DFT results

crystal; symmetry; theory; lattice constant a [Å]; lattice constant b [Å]; lattice constant c [Å]; experimental value
Ga2Ru; Fddd; revPBE+D3; 4.704; 8.098; 8.679; a = 8.19, c = 8.712 Å (orthorhombic TiSi2 type, ceramic, powder XRD, on the paper's own axes)